Task: estimate the r²SCAN+rVV10 result for AgInGeSe$_{4}$ [I-4, #82].
Answer: energy of formation -0.4 eV per atom

Q: What does DFT (r2SCAN) give for PdGeO$_{3}$ [Pmma, #51]?
A: The volume is 13 Å³ per atom.

Task: estimate the DFT (r2SCAN) result for FePS [P2$_{1}$/c, #14].
Answer: density 5.00 g/cm³, energy above competing phases 122 meV/atom and cohesive energy 4.04 eV/atom
Experimentally, it has a density of 4.84 g/cm³ (arsenopyrite type, 298 K, X-ray density).

Task: estimate the DFT (r2SCAN) result for K$_{2}$HgF$_{4}$ [I4/mmm, #139].
Answer: electronic permittivity 2.31

Q: What does DFT-PBEsol give for LaOS [Cmce]?
A: The mean width of the phonons, as a share of their frequency, in PBEsol at 300 K is 2.2 %, the lattice thermal conductivity in its worst direction at 300 K by the Boltzmann equation in PBEsol is 3.08 W/(m K), the ratio of the best direction's lattice thermal conductivity to the worst's at 300 K by the Boltzmann equation in PBEsol is 2.06, the lattice thermal conductivity in its best direction at 300 K by the Boltzmann equation in PBEsol is 6.34 W/(m K), the free path beyond which half of the heat is carried at 300 K by the Boltzmann equation in PBEsol is 28.3 nm and the mean lattice thermal conductivity with one isotope of each element at 300 K by the Boltzmann equation in PBEsol is 5.14 W/(m K).

Q: What does DFT (r2SCAN) give for bixbyite indium oxide?
A: The volume is 13 Å³ per atom.
Experimentally, In2O3 (Ia-3) has a volume of 12.94 Å³/atom (diffraction).

Task: estimate the DFT (r2SCAN) result for ScSe2S [Cmcm].
Answer: width of the hyperbolic range of photon energy 1.96 eV, chroma C* 15, lightness L* 80, redness a* 12, yellowness b* 9 and least plasma energy over polarisations 0.39 eV

Task: estimate the DFT (r2SCAN) result for LaAuO$_{3}$ [Pnma, #62].
Answer: volume 15 Å³ per atom
In experiments on LaAuO3 (Pbcm), the volume is 15.02 Å³/atom (diffraction).

Q: What does r²SCAN, at 300 K with vibrations give for Tm$_{3}$ScNi$_{8}$Sn$_{4}$ [Pm-3m, #221]?
A: The volume at 300 K with vibrations by r2SCAN is 16.08 Å³ per atom.

Task: estimate the DFT (r2SCAN) result for Zr2GeSb3 [P-4m2].
Answer: density 7.56 g/cm³, energy above competing phases -2 meV/atom, cohesive energy 4.46 eV/atom and states at Fermi level 0.31 per eV per atom

Task: estimate the DFT (r2SCAN) result for Ca4Pd7Ge6 [Im-3m].
Answer: energy of formation -0.7 eV per atom

Q: What does DFT (r2SCAN) give for KBr$_{2}$Cl [P2$_{1}$/m, #11]?
A: The volume is 36 Å³ per atom.